First-principles data

With PET-OMAD-S (machine-learned potential), we obtain for HfO9Sr3TiZr in Amm2, #38 ((100)-plane biaxial strain: -1.5%) a cell volume per atom of 12.9 Å^3/atom.

Calculations on CdF12Pt2Zn in P-1, #2 with GLLB-SC (remark: doubtful) yield an effective mass of electrons of 2.18 m0.

With BLYP, we obtain for CrN in I4/mmm (remark: doubtful) a density of states N(E) averaged over approximately E_F ± 0.4 eV of 0.425 states/eV per atom.

With DFT (PBEsol), we obtain for GeSi3C4 in P3m1 (-0.75% biaxial strain in the (0001) plane) an ε_s of 10.6.

With GFN1-xTB (tight binding), we obtain for 3R-MoSe2 (remark: doubtful: it relaxed to a cell whose proportions differ from the given one's by over 8%) a hole conductivity effective mass (directional harmonic mean) of 1.269 m0. In experiments on MoSe2 (phase not stated), the hole mass is 0.67 m_e (monolayer, spin-resolved, lighter of two spin-split valence bands).

Calculations on HfO4Zr in I4_1/a, #88 ((001)-plane biaxial strain: +3%) with DFT (PBE) yield a calculated energy band gap of 3.82 eV.

With DFT (PBE), we obtain for an atomically thin sheet of S8Sn3Zr (both in-plane lattice constants changed by +1.2%) a hole conductivity effective mass (directional harmonic mean) of 0.392 m0, a strain energy E_s of 2.870 meV per atom and a mean in-plane stress (σ_xx + σ_yy)/2 (negative in compression) of 0.933 N/m.

Calculations on O6Sr2TeV in R-3m, #166 with PBE+U yield a highest spin moment of any atom of 2.620 Bohr magnetons.

Calculations on AlGaIn4P6 in Cm, #8 with r2SCAN meta-GGA yield a hole conductivity effective mass (directional harmonic mean) of 0.221 m0.

With DFT (PBEsol), we obtain for AlGa2P3 in P3m1, #156 a c13 of 42.32 GPa, a c33 of 171.4 GPa and a c44 of 44.40 GPa.

Calculations on BrHg in I4/mmm, #139 with r2SCAN+D3(BJ) yield a lattice constant a of 4.643 angstrom, a c of 11.29 angstrom, a crystallographic density D_x of 7.651 g cm⁻³, an average distance from each atom to its closest neighbor of 2.589 angstrom and a minimum distance from Hg to any other atom of 2.589 angstrom. Experiment gives it a = 4.65, c = 11.1 Å and a density of 7.51 g/cm³.

Calculations on Ge2Si2Ti3V in Pm, #6 ((010)-plane biaxial strain: +1.2%) with DFT (PBEsol) yield a density of states N(E) averaged over approximately E_F ± 0.2 eV of 0.532 states/eV per atom, a strain energy E_s of 3.154 meV per atom and a mean biaxial stress (tension positive) of 2.881 GPa.